Task: estimate the PBEsol result for YAlN₂ (space group R3̄m, No. 166).
Answer: bulk modulus B0 198 GPa

Q: What does SevenNet-l3i5 (machine-learned potential) give for Sc₃AlO₆ (space group Pm, No. 6) (remark: without LO-TO splitting)?
A: The top zone-centre optical mode is 718 cm-1.

Task: estimate the SevenNet-0+D3(BJ) (machine-learned potential) result for BaLaScO₄ (space group I4mm, No. 107).
Answer: volume per atom 15 Å³/atom

Task: estimate the PBEsol result for cubic SrTaO₃ (remark: without LO-TO splitting).
Answer: top zone-centre optical mode 646 cm-1

Q: What does LDA+SOC give for RuSi₂ (space group Fm3̄m, No. 225)?
A: The volume per atom is 15 Å³/atom.

Q: What does PBE give for a two-dimensional crystal of TaWS₄ (+4.5% biaxial strain in its plane)?
A: The lowest Γ-point phonon frequency excluding acoustic modes (imaginary reported as negative) is 107.3 cm-1.

Task: estimate the vdW-DF-C09 result for MgZnO₂ (space group P3m1, No. 156) (-3% uniaxial strain along [0001]).
Answer: E_strained − E_unstrained 2.092 meV per atom and longitudinal stress in uniaxial tension (+) or compression (−) -1.545 GPa

Task: estimate the PBE result for Ge5Si3 (space group P3m1) (at 4 GPa) (remark: without LO-TO splitting).
Answer: top zone-centre optical mode 484 cm-1

Q: What does PBE give for SnSi₃O₈ (space group C2, No. 5)?
A: The direction-averaged hole mass mh (harmonic mean) is 3.135 m_0.

Q: What does PBEsol give for Rb₂PdC₂ (space group P3̄m1, No. 164)?
A: The volume per atom is 26 Å³/atom.
When Rb2PdC2 (P-3m1) is measured, the volume is 26.30 Å³/atom (diffraction).

Q: What does MACE-MPA-0 (machine-learned potential) give for CaSrHf₂O₆ (space group P4/mmm, No. 123) (at 2.5 GPa)?
A: The volume per atom is 14 Å³/atom.

Task: estimate the r2SCAN+rVV10 result for MoReS₄ (space group P6̄m2, No. 187).
Answer: DOS within ~0.2 eV of EF 0.400 states/eV per atom, spin polarization ratio near the Fermi energy 59.24 % and highest spin moment of any atom 0.747 Bohr magnetons

Q: What does LDA give for IrPS (space group Pmn2₁, No. 31)?
A: The electron effective mass is 0.42 m_0.

Task: estimate the PBEsol result for CsFe₂SiAs (space group I4mm, No. 107) (spins alternating (100) planes).
Answer: DOS within ~0.4 eV of EF 0.895 states/eV per atom, highest spin moment of any atom 1.314 Bohr magnetons and total energy with respect to the ferromagnetically initialised solution 41.43 meV per Fe atom

Q: What does HSE06@PBE give for lanthanum sesquioxide (space group P6/mmm, No. 191) (+1% biaxial strain in the (0001) plane)?
A: The calculated minimum vertical band gap is 3.486 eV.
As measured, La2O3 (C-form, Ia-3) has an optical gap of 5.6 eV (film, onset of strong absorption, UV absorption edge).

Q: What does PBE give for VNiSi (space group F4̄3m, No. 216)?
A: The DOS within ~0.2 eV of EF is 1.321 states/eV per atom, the average band velocity magnitude at EF is 1.356 10⁵ m/s, the spin polarization ratio near the Fermi energy is 83.67 % and the highest spin moment of any atom is 0.809 Bohr magnetons.

Q: What does r2SCAN give for wurtzite aluminium nitride (space group P6₃mc, No. 186)?
A: The volume per atom is 10 Å³/atom.
In experiments on it, the volume is 10.43 Å³/atom (diffraction).

Q: What does PBEsol give for LaYAl2O6 (space group I-42m) (-0.8% uniaxial strain along [100])?
A: The c-axis length is 7.565 Å, the theoretical density is 6.031 g/cm3, the mean nearest-neighbour distance is 1.993 Å, the minimum first-shell distance around Y is 2.327 Å, the d_max from Y to its first coordination shell is 2.634 Å and the avg. transverse strain εT is 0.182 %.

Task: estimate the PBEsol result for CaZrIr₆Si₄ (space group P6/mmm, No. 191).
Answer: volume per atom 16 Å³/atom

Task: estimate the SevenNet-0 (machine-learned potential) result for Mg₄SSeTe₂ (space group Pm, No. 6) (at 1.5 GPa).
Answer: volume per atom 28 Å³/atom

Task: estimate the GFN1-xTB (tight binding) result for MoSSe (space group P6₃mc, No. 186) (remark: doubtful: it relaxed to a cell whose proportions differ from the given one's by over 8%; without LO-TO splitting).
Answer: top zone-centre optical mode 365 cm-1
When MoSSe (Janus 2H-type monolayer, P3m1) is measured, the highest zone-centre phonon is 441 cm⁻¹ (monolayer, 298 K, Raman).

Task: estimate the PW91 result for TaNb₅N₆ (space group P6̄m2, No. 187) (remark: doubtful: it includes the strain energy of another functional's geometry).
Answer: enthalpy of formation -1.2 eV per atom

Task: estimate the MACE-MPA-0 (machine-learned potential) result for LaBi₂ (space group Cmce, No. 64).
Answer: volume per atom 34 Å³/atom

Q: What does rev-vdW-DF2 give for GeSc₄Te₇ (space group P3̄m1, No. 164)?
A: The theoretical density is 5.428 g/cm3, the mean nearest-neighbour distance is 2.887 Å, the unit-cell parameter a is 4.129 Å and the average nearest-neighbor distance at the 6-coordinate Sc site is 2.942 Å.

Q: What does PBEsol give for CoPdNi₂Ge₄ (space group Pm, No. 6) (-1.5% uniaxial strain along [100])?
A: The d_max from Pd to its first coordination shell is 2.842 Å and the avg. transverse strain εT is 0.688 %.

Task: estimate the PBEsol result for AgAu₇O₄ (space group P2/m, No. 10).
Answer: calculated minimum vertical band gap 0.721 eV

Q: What does PBEsol give for NaNbS₃ (space group R3c, No. 161)?
A: The calculated band gap is 0.7 eV.

Task: estimate the PBE result for lithium calcium orthosilicate (space group I4̄2m, No. 121).
Answer: electron effective mass 0.50 m_0

Task: estimate the r2SCAN result for elemental tin (space group P6₃/mmc, No. 194).
Answer: lowest Γ-point phonon frequency excluding acoustic modes (imaginary reported as negative) 29.05 cm-1

Task: estimate the PBEsol result for CaCd₂ZnO₄ (space group Amm2, No. 38).
Answer: volume per atom 15 Å³/atom

Q: What does SCAN give for InGaAsSb (space group Pmm2) (-2.25% uniaxial strain along [010], other dimensions held)?
A: The calculated band gap is 0.0 eV.

Q: What does PET-OMat-S (machine-learned potential) give for Nb₂CN (space group P3̄m1, No. 164)?
A: The volume per atom is 11 Å³/atom.